Calculated properties

At the r²SCAN+rVV10 level, KS3Ta [Cmcm, orthorhombic] shows a volume per atom of 26.3 Å3/atom.
At the r2SCAN level, Al2NbSc [I4/mmm, tetragonal] shows an enthalpy of formation of -0.40 eV/atom.
At the r2SCAN level, Cs3FPt [R-3c, rhombohedral] shows an enthalpy of formation of -1.19 eV/atom.
At the r²SCAN+rVV10 level, Ag2Br6Ti [P-31m, trigonal] shows an enthalpy of formation of -0.91 eV/atom.
At the HSE06 level, anticotunnite lithium sulfide shows an enthalpy of formation of -1.40 eV/atom. When Li2S (Fm-3m) is measured, the formation enthalpy is -441 kJ/mol (298 K).
At the PBEsol level, YFe2Ge2 [I4/mmm] shows a theoretical electronic band gap of 0.00 eV. Experiment gives YFe2Ge2 (I4/mmm) a band gap of 0 eV (a metal, no gap).
According to r²SCAN+U, quasi-harmonic to first order, AlCrNiO4 [P4_122, tetragonal] has an average linear thermal expansion coefficient at room temperature (r2SCAN+U) of 4.8 10⁻⁶/K, a r²SCAN+U average coefficient of linear thermal expansion between 300 and 1000 K of 6.5 10⁻⁶/K, a mean Grüneisen coefficient at room temperature using Hubbard-corrected r2SCAN of 1.05 and a (∂p/∂T)_V (300 K, r2SCAN+U) of 3.12 MPa/K.
At the PBE level, B2MoSnTi5 [Pm, monoclinic] shows an enthalpy of formation of -0.39 eV/atom.